Computed values

[DFT-PBEsol] hexagonal ScTaInC in P63mc, +1.6% (0001) biaxial strain, out-of-plane dimension fixed: mean density of states in a window of roughly ±0.2 eV centred on EF = 0.278 states/eV per atom, E_strained − E_unstrained = 8.492 meV atom⁻¹, mean biaxial stress (tension positive) = 5.387 GPa
[DFT-r2SCAN] rhombohedral copper antimony disulfide in R3m: mean density of states in a window of roughly ±0.2 eV centred on EF = 0.547 states/eV per atom, mean carrier speed at the Fermi energy = 4.632 10⁵ m/s
[DFT-PBEsol] NaCl-type rubidium iodide: electron effective mass m* = 0.33 m_e [experiment: electron mass 0.365 mₑ (the bare band mass, the polaron's being 0.72)]
[DFT-PBE] Sr3Fe2Ni4P6 in Immm: unit-cell edge length a = 3.848 angstrom, unit-cell parameter b = 11.43 angstrom, cell length c = 11.55 angstrom
[DFT (LDA)] Sc2O2Se in I4/mmm: crystallographic density Dx = 4.753 g cm⁻³, average nearest-neighbor distance = 2.251 angstrom, unit-cell edge length a = 3.555 angstrom, cell length c = 11.11 angstrom, avg. NN distance at the Sc site (4 neighbors) = 2.045 angstrom
[PBE+rVV10L] trigonal ordered WS1.5Se0.5 in P3m1: theoretical energy band gap = 1.01 eV
[DFT-PBE] orthorhombic rubidium aluminate in Pna21, -1% (001) biaxial strain: volume = 16.0 Å3/atom [experiment: unstrained RbAlO2 (Fd-3m): volume 15.47 Å³/atom (diffraction)]
[DFT-HSE06] germanium monoselenide, 2D slab: CBM depth below vacuum = 3.23 eV